First-principles data

rhombohedral barium strontium zirconium oxide (BaSrZr2O6) (R3m, No. 160), +1.5% isotropic strain within the (0001) plane by HSE06@PBE => calculated band-gap energy 5.01 eV
rhombohedral titanium oxide (Ti2O3) (R-3m, No. 166) by GLLB-SC => calculated band-gap energy 2.05 eV; vs experimental value: Ti2O3 (α, R-3c): band gap 0.1 eV (approximate value)
rhombohedral InSbNi2O6 (R3, No. 146), -3% isotropic strain within the (0001) plane by mBJ => calculated band-gap energy 2.11 eV
hexagonal TaTiSe2Te2 (P-6m2, No. 187) by rVV10 => calculated band-gap energy 0.00 eV
TiTa2NbCo8 (R3m), +0.8% uniaxial strain along [0001] by r2SCAN+rVV10 => calculated band-gap energy 0.00 eV
rhombohedral indium gallium aluminum sulfide (In2GaAlS6) (R3, No. 146) by HSE06@PBE => calculated band-gap energy 1.61 eV
YMnSi (P4/nmm) by GGA-PBE => calculated band-gap energy 0.00 eV
rhombohedral NbTaLiNaO6 (R3, No. 146) by PBE0 => calculated band-gap energy 5.45 eV
orthorhombic Nb-Rh-Cu-Al compound NbRh2CuAl8 (Cmmm, No. 65) by GGA-PBE => calculated band-gap energy 0.00 eV
Ca5Ge3H (I4/mcm) by r²SCAN => calculated band-gap energy 0.00 eV
trigonal copper indium gallium oxide (Cu2InGaO4) (P-3m1, No. 164) by HSE => calculated band-gap energy 1.18 eV
rhombohedral LaSb2FeO6 (R3, No. 146), P = 5 GPa by GGA-PBEsol => calculated band-gap energy 0.77 eV
monoclinic cadmium nickel oxide (CdNi3O4) (C2/m, No. 12), under +0.75% shear between [100] and [001] by GGA-PBEsol => calculated band-gap energy 0.00 eV
PtHf2S5Se, two-dimensional (2D) nanosheet, uniaxial ΔL/L_0 = +1% along the in-plane direction orthogonal to a shortest lattice vector by HSE06@PBE => calculated band-gap energy 1.86 eV
MgMnSe2 (P-4m2) by r2SCANh => calculated band-gap energy 3.54 eV
orthorhombic aluminum tantalum niobium oxide (Al2TaNbO8) (Pnc2, No. 30), +0.75% isotropic strain within the (100) plane by HSE06@PBE => calculated band-gap energy 4.93 eV
rhombohedral lead zirconium titanium oxide (Pb2ZrTiO6) (R3m, No. 160) by LDA+U => calculated band-gap energy 2.81 eV
monoclinic Ge7Sn (Cm, No. 8) by GGA-PBE => calculated band-gap energy 0.00 eV; vs experimental value: Ge7Sn (alloy, Fd-3m): band gap 0.46 eV (film, 295 K, photoluminescence peak)
cubic strontium calcium molybdenum oxide (Sr2CaMoO6) (Fm-3m, No. 225), P = 4 GPa by HSE => calculated band-gap energy 3.47 eV; vs experimental value: Sr2CaMoO6 (P21/c) at ambient pressure: band gap 2.7 eV (powder, diffuse reflectance)
triclinic Al2GaInSc8N12 (P-1, No. 2), -3% isotropic strain within the (001) plane by r²SCAN => calculated band-gap energy 1.01 eV
BaGa2As2 (P21/c), -1.5% biaxial strain in the (010) plane by HSE06@PBE => calculated band-gap energy 1.74 eV
trigonal GeBi4Te7 (P-3m1, No. 164), +0.5% isotropic strain within the (0001) plane by HSE06@PBE => calculated band-gap energy 0.61 eV; vs experimental value: unstrained GeBi4Te7 (P-3m1): band gap 0.21 eV (electrical resistivity)
orthorhombic tungsten manganese boride (W3Mn3B4) (Amm2, No. 38), +3% [001] uniaxial strain by PW91 => calculated band-gap energy 0.00 eV
monoclinic GeSi3O8 (P2/m, No. 10) by HSE => calculated band-gap energy 5.78 eV
monoclinic In2TeSe (Cm, No. 8), ordered Cm structure with 48% unlike-atom pairs by B3LYP => calculated band-gap energy 1.13 eV
rhombohedral lithium manganese vanadium oxide (Li2MnV3O8) (R3m, No. 160) by GGA-PBE => calculated band-gap energy 0.29 eV
monoclinic magnesium cadmium mercury selenide (Mg3Cd4HgSe8) (Pm, No. 6), -1% isotropic strain within the (010) plane by DFT-LDA => calculated band-gap energy 0.76 eV
monoclinic hafnium chloride (HfCl4) (P2/c, No. 13), -1% [100] uniaxial strain by PBE+D3(BJ) => calculated band-gap energy 3.98 eV
hexagonal tin molybdenum selenide (SnMoSe4) (P-6m2, No. 187), +1.5% isotropic strain within the (0001) plane by DFT-LDA => calculated band-gap energy 0.00 eV
tetragonal hafnium tin oxide (HfSnO4) (P-4m2, No. 115) by GW (G0W0@PBE) => calculated band-gap energy 2.89 eV
hafnium sulfide (HfS2), two-dimensional (2D) nanosheet by GGA-PBEsol => calculated band-gap energy 1.11 eV
orthorhombic ZnSiN2 (Pna21, No. 33) by HSE06@PBE => calculated band-gap energy 4.67 eV